Calculated properties

rhombohedral Li2MgHgF6 (R3), uniaxial [0001] strain of +3%, laterally clamped by HSE → computed Eg (direct) 5.094 eV
Sc4Ga3N7 (R-3m) by r²SCAN → computed Eg (direct) 1.246 eV
rhombohedral FrYSe2 (R-3m), -1.6% axial strain in the [11-20] direction by r²SCAN+SOC → computed Eg (direct) 2.441 eV
Rb2SeO2F4 (I4/m), on the lattice of Rb2TeO2F4 by r²SCAN → computed Eg (direct) 3.847 eV
monoclinic Ag2CdSnSTe3 (Cm) by r²SCANh → computed Eg (direct) 0.655 eV
tetragonal BeHg3S4 (I-42m), +1% biaxial (001) strain at constant perpendicular cell length by HSE → computed Eg (direct) 1.343 eV, average in-plane stress (tensile positive) 1.408 GPa
trigonal SnPtS2Se2 (P-3m1) by HSE06+D3(BJ) → computed Eg (direct) 1.729 eV
rhombohedral ZnPbO3 (R-3) by QSGW → computed Eg (direct) 2.222 eV
orthorhombic ZnSiP2 (Pna21) by sX-LDA → computed Eg (direct) 1.896 eV [measured: ZnSiP2 (I-42d): smallest direct gap 2.96 eV (298 K)]
beta-Ge3N4 (P63/m), -2% biaxial strain in the (10-10) plane by evGW0@r²SCAN → computed Eg (direct) 4.408 eV
monoclinic Ca2SnGeSe4 (P2/m), (001) plane strained biaxially by -2.25% by DD-PBE0 → computed Eg (direct) 1.540 eV
tetragonal AlB4N5 (I-4m2), +2% axial strain in the [110] direction by PBEsol+D3(BJ) → computed Eg (direct) 3.475 eV
rhombohedral Mg7S2Se3Te2 (R3m) by r²SCAN → computed Eg (direct) 2.005 eV
tetragonal Mg3Zn3S4Se2 (P4mm), with the lattice vectors of Mg3Cd3S4Se2 by GW (G0W0@HSE06) → computed Eg (direct) 2.042 eV
orthorhombic InS (Pnnm), (010) plane strained biaxially by -3% by DFT-LDA (remark: doubtful: it relaxed to a cell whose proportions differ from the given one's by over 8%) → computed Eg (direct) 1.302 eV [measured: unstrained InS (orthorhombic, Pnnm): smallest direct gap 2.58 eV (single crystal, 10 K, optical absorption)]
orthorhombic Ta2O5 (Pmmn), +1.5% axial strain in the [010] direction by MN15 → computed Eg (direct) 6.085 eV [measured: unstrained Ta2O5 (Amm2): band gap 4.0 eV (powder, diffuse reflectance)]